| Formula | Space group | Case | Theory | Remark | Result | measured |
|---|---|---|---|---|---|---|
| Sc4C2PI | R-3m | - | r2SCAN meta-GGA | - | share of the equilibrium shape on its main form of face 71 %; elongation of the equilibrium shape 1; sphericity of the equilibrium shape 0.55; formation energy of a 5 nm particle -0.946 eV per atom | - |
| Ti2InN | P63/mmc | (0001) surface | PET-MAD (on structures that it relaxed, not DFT) | - | barrier to splitting gaseous H2 by a learned potential, which relaxed the structures 0.00 eV | - |
| PbGe2O6 | P-31m | - | HSE06 hybrid DFT | - | computed band gap 1.76 eV | - |
| CaP2O4F4 | C2/c | - | PBEsol ΔSCF, scaled to measurement | - | energy of Ce³⁺'s lowest 4f-5d absorption 4.27 eV; energy of Ce³⁺'s 5d-4f emission 4.02 eV | - |
| ScTi | P4/mmm, No. 123 | - | r2SCAN meta-GGA | - | energy of formation 0.13 eV per atom | - |
| NaCa5TaO8 | Immm, No. 71 | - | r2SCAN meta-GGA | - | net moment 0.00 μB per atom | - |
| Pr2Ni3Ge5 | Ibam, No. 72 | - | r2SCAN meta-GGA | 4f moments left out | net moment 0.00 μB per atom | - |
| MoS2 incorporating 25% WS2 and 10^20.6 tantalum atoms per cm³, grown at 1100 °C with anion share 0.6 under a hydrogen pressure of 10^−4 bar and subsequently heat-treated at 675 °C | - | - | HSE06 defect energies with mass action | hydrogen from H2 or its compound with the anion, whichever gives it the lower chemical potential; an upper limit | log10 of the compensating charge per cm³ 12 | - |
| NaLi4 | R-3m, No. 166 | - | DFT-LDA | - | net moment 0.00 μB per atom | - |
| 10^18.5 cm⁻³ Na-doped SnS from growth at 280 °C and anion share 1 | - | - | VASP (PBEsol) | - | log10 of the holes per cm³ 18.91; acceptor level 0.00140 eV; supersaturation -0.332 eV | - |
| HeMg12 | P-31m, No. 162 | - | r2SCAN meta-GGA | - | computed band gap 0.00 eV | - |
| LiInGeO4 | P4122, No. 91 | - | r2SCAN+rVV10 | - | mean electron mass 0.34 electron masses | - |
| LaY2Ni9 | R-3m | - | r2SCAN meta-GGA | - | net moment 0.14 μB per atom | - |
| CaLaH5 | P4/mmm, No. 123 | - | r2SCAN meta-GGA | - | volume 11.7 Å³ per atom | - |
| chlorargyrite (AgCl) | - | - | r2SCAN meta-GGA | - | shear modulus 8 GPa; Young's modulus 24 GPa | shear modulus = 8.1 GPa (rocksalt), Young's modulus = 20 GPa |
| ThGa | Pnma, No. 62 | - | DFT (PBE) | - | volume 25.8 Å³ per atom | - |
| LaNiSi2(150) surface | Cmcm, No. 63 | nonmagnetic calculation | r2SCAN meta-GGA | - | work function 3.71 eV | - |
| CaPbCl6 | R-3 | - | r2SCAN+rVV10 | - | energy of formation -1.58 eV per atom | - |
| Au on Ag(111) | - | - | RPBE with the computational hydrogen electrode | - | overpotential of oxygen reduction 0.829 V | - |
| Cd2Sb2O7 | Fd-3m, No. 227 | - | r2SCAN+rVV10 | - | volume 12.3 Å³ per atom | - |
| PaN2 | Fm-3m, No. 225 | - | r2SCAN+rVV10 | - | energy of formation -1.49 eV per atom | - |
| YPt2(100) surface | Fd-3m, No. 227 | - | DFT (PBE) | - | surface energy 1.37 J/m² | - |
| Tb2NiIr | Pmc21 | - | r2SCAN meta-GGA | - | energy of formation -0.68 eV per atom | - |
| epsilon-HfH2 | - | - | r2SCAN meta-GGA | - | volume 8.6 Å³ per atom | volume = 8.77 Å³/atom (diffraction) |